TlPt₃O₄ [Fm3̄m] by r²SCAN -> static εr 21.1
Ra₂PbF₆ [Fmm2] by r²SCAN -> static εr 11.8
Na₂TiMoO₆ [R3] by HSE -> static εr 17.0
AgI [Fm-3m] by r²SCAN -> static εr 18.0; vs measured: AgI (sphalerite, F-43m): static permittivity 10
Tl2O [P-3m1] by r2SCAN+rVV10 -> static εr 26.6
TiSnO₄ [I4̄m2] by r²SCAN -> static εr 53.0
α-NaFeO2-type SrHfN2 [R-3m] by r²SCAN -> static εr 108.3
Na2Li4Br3Cl3 [Cm] by r²SCAN -> static εr 4.6
SrCN2 [I4/mcm] by r²SCAN -> static εr 10.5
Si₄O₅(PO₄)₂ [P1̄] by r²SCAN -> static εr 5.0
Sr3CaHfO6 [R-3c] by r²SCAN -> static εr 17.3
Sr₄PtSe₃ [Pm3̄m] by r2SCAN+rVV10 -> static εr 12.5
ThCu₂P₂ [P3̄m1] by r²SCAN -> static εr 29.7
BiGaO₃ [Cm] by r²SCAN -> static εr 36.7
K₃AgSe₂ [R3̄c] by r2SCAN+rVV10 -> static εr 6.0
Na₂Ga₂S₃ [C2/m] by r²SCAN -> static εr 10.1
monoclinic strontium aluminosilicate [C2/c] by r2SCAN+rVV10 -> static εr 7.1
NbVO₅ [Cc] by r²SCAN -> static εr 24.2
NbS₂Cl₂ [C2/m] by r2SCAN+rVV10 -> static εr 6.4
KNaB2O4 [P1] by r²SCAN -> static εr 6.5
BaLaBiSeS3 [Pnma] by r²SCAN -> static εr 29.6
Ba₂LaSbO₆ [R3̄] by r²SCAN -> static εr 22.3; vs measured: static permittivity 15.8 (polycrystal, resonant modes of a filled microwave cavity)
cesium hexafluorobismuthate [R3̄] by r²SCAN -> static εr 5.1
TlTaOI4 [C2] by r2SCAN+rVV10 -> static εr 19.1
copper(I) sulfide [Cmcm] by HSE -> static εr 8.7; vs measured: Cu2S (chalcocite, P21/c): static permittivity 16.72 (298 K, real part at 2.45 GHz, lossy mineral sample, open-ended coaxial line)
CsLuS₂ [R3̄m] by r²SCAN -> static εr 11.8
NaCdF₃ [R3c] by r²SCAN -> static εr 5.6
zirconium(IV) nitride [R3̄m] by r2SCAN+rVV10 -> static εr 64.4; vs measured: Zr3N4 (amorphous): static permittivity 36 (film, grown by atomic layer deposition)
AgSbP2S6 [R-3] by r²SCAN -> static εr 25.7
Na2TiWO6 [P31c] by HSE -> static εr 16.9
TlSbSe₂ [R3m] by r²SCAN -> static εr 113.6
YP₂O₆F [Cmcm] by r²SCAN -> static εr 7.3